Calculated properties

1. orthorhombic lanthanum indate, +1% biaxial strain parallel to (001): PBE unit-cell edge length a 6.071 Å, cell parameter along the b axis 8.430 Å, cell length c 5.714 Å, density 6.853 g/cm^3, average distance from each atom to its closest neighbor 2.235 Å, shortest center-to-vertex distance in the In coordination polyhedron 2.188 Å [experimental value: LaInO3 (Pnma): a = 5.933, b = 8.22, c = 5.712 Å (powder XRD, on the paper's own axes)]
2. Ni₄AgCuSn₂ intermetallic (P4/mmm, #123): PBE unit-cell edge length a 4.223 Å, cell length c 6.351 Å, density 9.434 g/cm^3, average distance from each atom to its closest neighbor 2.616 Å, shortest center-to-vertex distance in the Sn coordination polyhedron 2.589 Å, longest Sn bond length in the first coordination shell 3.176 Å
3. LuRhCo intermetallic (Imma, #74), +1.5% biaxial strain parallel to (001): PBEsol unit-cell edge length a 4.946 Å, cell parameter along the b axis 5.338 Å, cell length c 7.042 Å, density 12.03 g/cm^3, average distance from each atom to its closest neighbor 2.628 Å, shortest center-to-vertex distance in the Rh coordination polyhedron 2.532 Å
4. wurtzite CdTe (P63mc): PBEsol unit-cell edge length a 4.592 Å, cell length c 7.529 Å, density 5.798 g/cm^3, average distance from each atom to its closest neighbor 2.815 Å [experimental value: a = 4.57, c = 7.47 Å (hexagonal), density = 5.9 g/cm³ (wurtzite, 300 K)]
5. La₄O₃S₃ (P2/m, #10), pressure: 3 GPa: PBEsol unit-cell edge length a 6.529 Å, cell parameter along the b axis 3.873 Å, cell length c 8.095 Å, density 5.721 g/cm^3, average distance from each atom to its closest neighbor 2.521 Å, shortest center-to-vertex distance in the S coordination polyhedron 2.676 Å
6. ZrTa2C3 (P-3m1): r2SCAN unit-cell edge length a 3.213 Å, cell length c 15.74 Å, density 11.54 g/cm^3, average distance from each atom to its closest neighbor 2.258 Å, shortest center-to-vertex distance in the Zr coordination polyhedron 2.308 Å, longest Zr bond length in the first coordination shell 2.338 Å
7. Al₂C₂Cd₃Ge₃ (P6̄m2, #187), pressure: 3 GPa: r2SCAN unit-cell edge length a 3.772 Å, cell length c 14.89 Å, density 5.731 g/cm^3, average distance from each atom to its closest neighbor 2.227 Å, ⟨d⟩ from the Al site to its 3 NNs 2.560 Å
8. O₈Si₃Ti (C2/m, #12), +0.75% biaxial strain parallel to (010): PBE unit-cell edge length a 8.705 Å, cell parameter along the b axis 5.531 Å, cell length c 4.376 Å, density 4.101 g/cm^3, average distance from each atom to its closest neighbor 1.797 Å, shortest center-to-vertex distance in the Ti coordination polyhedron 1.919 Å
9. hafnium zirconium sulfide (HfZrS₄) (P2/m, #10), +1% biaxial strain parallel to (100): PBE+D3(BJ) unit-cell edge length a 5.720 Å, cell parameter along the b axis 3.658 Å, cell length c 6.332 Å, density 4.988 g/cm^3, average distance from each atom to its closest neighbor 2.550 Å, shortest center-to-vertex distance in the Hf coordination polyhedron 2.546 Å
10. ruthenium cobalt silicide (RuCo₃Si₈) (C2/m, #12), pressure: 20 GPa: PBE unit-cell edge length a 12.39 Å, cell parameter along the b axis 3.691 Å, cell length c 6.518 Å, density 5.652 g/cm^3, average distance from each atom to its closest neighbor 2.258 Å, shortest center-to-vertex distance in the Ru coordination polyhedron 2.367 Å
11. yttrium scandium aluminum nitride (YScAlN₃) (P3m1, #156), +0.5% biaxial strain parallel to (0001): PBEsol unit-cell edge length a 3.196 Å, cell length c 7.687 Å, density 4.954 g/cm^3, average distance from each atom to its closest neighbor 2.216 Å, shortest center-to-vertex distance in the N coordination polyhedron 2.149 Å, longest N bond length in the first coordination shell 2.345 Å
12. NiAs-type CrSb (P63/mmc), no spin: PBEsol unit-cell edge length a 4.137 Å, cell length c 4.849 Å, density 8.029 g/cm^3, average distance from each atom to its closest neighbor 2.551 Å [experimental value: CrSb (NiAs type, P63/mmc): a = 4.108, c = 5.44 Å; CrSb (P63/mmc): density = 7.11 g/cm³]
13. Ni3Al2 (P4/mmm): PBEsol unit-cell edge length a 2.879 Å, cell length c 13.80 Å, density 6.678 g/cm^3, average distance from each atom to its closest neighbor 2.451 Å, shortest center-to-vertex distance in the Al coordination polyhedron 2.422 Å, longest Al bond length in the first coordination shell 2.879 Å
14. As₄In₅P (I4̄m2, #119), +1.5% biaxial strain parallel to (001): PBE unit-cell edge length a 4.414 Å, cell length c 30.14 Å, density 5.117 g/cm^3, average distance from each atom to its closest neighbor 2.667 Å, shortest center-to-vertex distance in the In coordination polyhedron 2.625 Å, longest In bond length in the first coordination shell 2.686 Å
15. CN₃Ti₄ (C2/m, #12): PBEsol unit-cell edge length a 9.919 Å, cell parameter along the b axis 2.987 Å, cell length c 5.174 Å, density 5.400 g/cm^3, average distance from each atom to its closest neighbor 2.105 Å, lattice parameter β (conventional cell) 100.0 deg
16. Bi₂In₃Sb (Pmm2, #25): PBEsol unit-cell edge length a 4.807 Å, cell parameter along the b axis 14.71 Å, cell length c 4.877 Å, density 8.518 g/cm^3, average distance from each atom to its closest neighbor 3.056 Å, shortest center-to-vertex distance in the Sb coordination polyhedron 3.027 Å